Benchmark for BaEu2PdO5 (P4/mbm)

Volume
- calculated, r2SCAN: 14.52 Å³/atom
- lab: 14.40 Å³/atom (diffraction)